Compound; Space group; System; Theory; Remark; Top optical phonon [cm-1]; expt.
GaB3N2P2; Imm2; -; GFN1-xTB (tight binding); without LO-TO splitting; 1209; -
Cd6S2Se3Te; P3m1; -; DFT-PBEsol; without LO-TO splitting; 285; -
zinc-blende InAs; F-43m; +2.4% biaxial strain in the (111) plane; DFT-PBE; without LO-TO splitting; 198; unstrained InAs (F-43m): highest zone-centre phonon 216.3 cm⁻¹ (Raman line scan)
ZrTaSi2; Pmc21; -; PET-OMat-S (machine-learned potential); without LO-TO splitting; 421; -
MgZn2S2Se; P3m1; -; SevenNet-l3i5 (machine-learned potential); without LO-TO splitting; 344; -
thallium tetrafluoroaluminate; P4/mmm; +3% uniaxial strain along [001], other dimensions held; DFT-PBEsol; without LO-TO splitting; 618; -
SbBPAs; R3m; -; PET-MAD-S 1.6 (machine-learned potential); without LO-TO splitting; 798; -
C; -; sheet, +0.8% biaxial strain in its plane; LCBOP (force field); without LO-TO splitting; 1464; -
gallium phosphide; R-3m; -0.8% biaxial strain in the (10-10) plane; DFT-PBE; without LO-TO splitting; 454; unstrained GaP (F-43m): highest zone-centre phonon 366 cm⁻¹ (300 K, infrared reflectivity)
CdZnSSe; Pmm2; +2.25% biaxial strain in the (100) plane; DFT-r2SCAN; without LO-TO splitting; 261; -
HfMo5N6; P-6m2; -; PET-MAD-S 1.6 (machine-learned potential); without LO-TO splitting; 654; -
rock-salt NbC; Fm-3m; on the lattice of NbN; PET-MAD-S 1.6 (machine-learned potential); without LO-TO splitting; 474; unstrained NbC (Fm-3m): zone-centre TO phonon 17 THz (zone-centre optical mode, TO and LO not distinguished)